tetragonal Ni2PtFe in I-4m2 | PBEsol+DMFT | largest lasting moment of a d shell in the paramagnet 2.620 μB | largest instantaneous moment of a d shell 2.831 μB
Ag2ScAlO4 in P2/c, 2 + 2 superlattice | mBJ | calculated band gap 2.46 eV
monoclinic ordered Ba0.5Sr0.5Se0.25S0.25Te0.5 in Pm, 2 + 2 superlattice | PET-OMat-S (machine-learned potential) | bulk modulus 34 GPa
Ni2Ga2Al in P-3m1 | RPA@r2SCAN | formation energy -0.48 eV per atom
monoclinic ordered KAlSe0.5S1.5 in Cm | PET-OMAD-S+D3(BJ) (machine-learned potential) | bulk modulus 59 GPa
NaAgCdSe2 in P3m1 | HSE06 hybrid DFT | calculated band gap 0.72 eV
alpha-AgGaO2 in R-3m | HSE06 hybrid DFT | volume 12.1 Å³ per atom [experiment: AgGaO2 (Pna21): volume = 13.59 Å³/atom (293 K, diffraction)]
cubic PbFeNbLi in F-43m | HSE06 hybrid DFT | density 10.31 g/cm³ | mean distance to the nearest neighbour 2.668 Å | lattice constant a 6.160 Å | mean distance from Fe to its 8 nearest neighbours 2.668 Å